DFT (LDA) predicts that germanium on the silicon site in α-ThSi2-type lanthanum disilicide (1 in 20) has a D(E) averaged from about 0.4 eV below to about 0.4 eV above EF of 0.500 states/eV per atom. DFT-PBEsol predicts that neutral hydrogen at an interstitial site in K4PtGeF12 [P-3m1] (36-atom cell) has a largest displacement of a host atom of 0.727 Å. DFT-PBEsol predicts that a (010)-oriented ordered Si0.5Ge0.5O2 surface [Cmmm] (12.4 Å film) (remark: doubtful: it includes the strain energy of another functional's geometry) has a surface formation energy of 1.11 J m⁻². In the lab, CaMg2 (P63/mmc) shows a = 6.23, c = 10.12 Å (hexagonal, phase in as-cast multiphase Mg-Ca-Mn-Zr-Y alloy, XRD). DFT-r2SCAN gives CaMg2 [P63/mmc] a unit-cell parameter a of 6.272 Å and a length of lattice vector c of 9.956 Å. SevenNet-0 (machine-learned potential) predicts that Ni2Pt2GeSi3 [Pm] has a ΔEf of -0.55 eV atom⁻¹. optB86b-vdW predicts that a nanosheet of ordered GaTe0.5Se0.5 [P-3m1] (1 layer) (remark: doubtful) has a VBM depth below vacuum of 5.21 eV. DFT-r2SCAN predicts that neutral interstitial lithium in ferroelectric LN (40-atom cell) has a largest displacement of a host atom of 0.407 Å. rev-vdW-DF2 gives 3R-molybdenum(IV) telluride a unit-cell parameter a of 3.540 Å and a length of lattice vector c of 21.13 Å. DFT-PBEsol gives a (100)-oriented Ag2GeS3 surface [Cmc21] (17.5 Å film) a VBM depth below vacuum of 5.58 eV. In the lab, bulk La2O3 (P-3m1) shows a band gap of 5.4 eV (single crystal, optical absorption edge). HSE06@PBE gives a (10-11)-oriented hexagonal lanthanum(III) oxide surface [P-3m1] (11.8 Å film) a computed bandgap of 2.16 eV. r2SCAN+D3(BJ) predicts that P substituting for S (next to 1 Mo and 2 W) in WMo2ReS8 [Pmm2] (12.5% P) has a unit-cell parameter a of 3.190 Å, a unit-cell parameter b of 11.85 Å, a length of lattice vector c of 5.502 Å, an average bond length at the dopant site (3 nearest neighbors) of 2.413 Å and an atomic volume change ΔΩ/Ω0 of -2.967 %. DFT-PBEsol gives a (100)-oriented ThFe2CSi surface [Cmcm] (3.9 Å film) an average nearest-neighbor distance of 2.015 Å, a film thickness measured between the outermost atomic centers of 2.314 Å and a shortest interatomic distance of 1.731 Å.